BaSi6 (Cmcm): calculated and measured properties

Volume. Calculations give 20.45 Å³/atom with PW91, 20.31 Å³/atom with PET-OMat-S (machine-learned potential), 19.98 Å³/atom with PET-MAD-S 1.6 (machine-learned potential), 19.63 Å³/atom with PBE+D3, 19.89 Å³/atom with r²SCAN+rVV10, 20.05 Å³/atom with r²SCAN, 20.13 Å³/atom with PBE and 19.34 Å³/atom with LDA. Experiment gives 19.84 Å³/atom (293 K, diffraction).